Formula & Symmetry & System & experiment & Functional & Remark & Result \\
\hline
orthorhombic Zn$_{4}$Se$_{3}$Te & Amm2, no. 38 & neutral vacancy on the Zn sublattice (next to 2 Se and 2 Te), 32-atom simulation cell, with respect to the elemental phases & - & hybrid DFT (HSE06) & doubtful: it includes the strain energy of another functional's geometry & formation energy 3.42 eV \\
rhombohedral Nb$_{4}$VSn$_{2}$ & R$\bar{3}$m, no. 166 & - & - & SevenNet-0 (machine-learned potential) & without LO-TO splitting & highest zone-center phonon frequency 187 cm⁻¹ \\
trigonal HfTiAsP(11$\bar{2}$0) surface & P$\bar{3}$m1, no. 164 & d$_{slab}$ = 7.2 Å & - & DFT (r2SCAN) & - & surface energy 1.71 J/m² \\
monoclinic lanthanum diphosphide & Cc, no. 9 & - & a = 12.505, b = 13.942, c = 8.883 Å (on the paper's own axes) & DFT (r2SCAN) & - & lattice constant a 12.60 Å; lattice constant b 14.03 Å; lattice constant c 8.881 Å; β of the conventional cell 134.6 ° \\
BaCoAuP & P4/nmm & (100) surface, 3.8 Å film & - & hybrid DFT (HSE06) & - & density of states within about 0.2 eV of the Fermi level 0.130 states/eV per atom \\
tetragonal TiGa(001) surface & I4$_{1}$/amd, no. 141 & d$_{slab}$ = 4.8 Å & - & hybrid DFT (HSE06) & - & density of states within about 0.2 eV of the Fermi level 1.018 states/eV per atom \\
hexagonal ScRh$_{3}$B$_{4}$ & P6$_{3}$/m, no. 176 & neutral vacancy on the B sublattice (8-fold site), supercell of 32 atoms & - & DFT (PBEsol) & - & density of states within about 0.4 eV of the Fermi level 0.262 states/eV per atom \\
hexagonal Sc$_{6}$ZnSb$_{2}$ & P$\bar{6}$2m, no. 189 & - & - & hybrid DFT (HSE06) & - & density of states within about 0.4 eV of the Fermi level 0.748 states/eV per atom \\
trigonal ScNi$_{2}$P$_{2}$ & P$\bar{3}$m1, no. 164 & neutral vacancy on the Ni sublattice, supercell of 30 atoms & - & DFT (r2SCAN) & - & density of states within about 0.4 eV of the Fermi level 0.699 states/eV per atom \\
tetragonal Mg$_{4}$AgIn$_{5}$ & P4/mmm, no. 123 & - & - & hybrid DFT (HSE06) & - & computed band gap 0.00 eV \\
cubic Mg$_{4}$LaY & F$\bar{4}$3m, no. 216 & Ca dopant on an Y site, sublattice concentration 1/8 & - & r²SCAN+SOC & - & substitution energy -0.06 eV \\
tetragonal Pt$_{8}$Te(001) surface & I4/mmm, no. 139 & d$_{slab}$ = 5.9 Å & - & hybrid DFT (HSE06) & - & computed band gap 0.00 eV \\
chalcopyrite zinc germanium phosphide & I$\bar{4}$2d, no. 122 & Pd dopant on a Zn site, sublattice concentration 1/8 & - & r²SCAN+SOC & doubtful & substitution energy 1.07 eV \\
orthorhombic Zr$_{6}$MnZn$_{5}$ & Immm, no. 71 & - & - & r²SCAN+rVV10 & - & density of states within about 0.4 eV of the Fermi level 0.522 states/eV per atom \\
trigonal Cs$_{2}$MoF$_{6}$ & P$\bar{3}$m1, no. 164 & Ba dopant on a Cs site, sublattice concentration 1/6 & - & TASK & doubtful: the cell's symmetry or starting geometry may have kept it from a lower structure & largest spin moment on one atom 2.123 μB \\
orthorhombic Cu$_{2}$GeSTe$_{2}$(100) surface & Imm2, no. 44 & d$_{slab}$ = 6.2 Å & - & DFT (PBEsol) & - & density of states within about 0.2 eV of the Fermi level 0.443 states/eV per atom \\